Calculated properties

Measurements on LaAlO3 (Pm-3m) find a volume of 11.08 Å³/atom (diffraction). cubic LaAlO3 [Pm-3m] was studied in PBEsol, where its volume equals 10.8 Å³/atom.
Sc2PbB2O7 [R32, no. 155] (under uniaxial strain of +1% in the [0001] direction) was studied in PBE, where its volume equals 17.2 Å³/atom.